compound, symmetry, system, theory, remark, result, measured
Al3NbMo4, P4/mmm, -, LDA, -, DOS near E_F (about ±0.2 eV) 0.650 states/eV per atom, -
GeHf₂, I4/mcm, "uniaxial strain ∥ [001]: +1.5%, transverse dimensions constant", PBEsol, -, calculated bandgap energy 0.00 eV, "unstrained GeHf2 (I4/mcm): band gap 0 eV (metallic, no gap)"
InGa3PSb3, Amm2, -, r²SCAN, -, lattice parameter along the a axis 4.301 Å; b 8.570 Å; lattice parameter c 12.15 Å; mass density 5.340 g/cm^3; mean nearest-neighbour (NN) spacing 2.536 Å; distance from antimony to the closest atom in its first coordination shell 2.606 Å, -
Bi₂PbS₄, Cmcm, -, TPSS, doubtful: it includes the strain energy of another functional's geometry, formation energy per atom -0.45 eV atom⁻¹, -
C₁₀H₁₂Cl₂CuN₄O₂, P1̄, -, r²SCAN+D3(BJ), -, volume per atom 10.0 Å³ per atom, "volume 10.40 Å³/atom (123 K, diffraction)"
Cd2SnCuO4, Imm2, -, MACE-MPA-0 (machine-learned potential), -, minimum optical phonon frequency ω_min at the Γ point (imaginary modes negative) 46.96 1/cm, -
N₃TiVZr, P3̄m1, "P3̄m1 ordered phase, 33% dissimilar pairs", WC, -, DOS near E_F (about ±0.4 eV) 0.551 states/eV per atom, -
BaHLuTe₂, P4/mmm, -, r²SCAN, -, C13 11.07 GPa; C33 82.65 GPa; C44 17.52 GPa; Voigt-Reuss-Hill Poisson ratio ν_VRH 0.243; polycrystalline P-wave velocity 3.562 km/s; transverse sound velocity v_t of the polycrystalline aggregate 2.076 km/s, -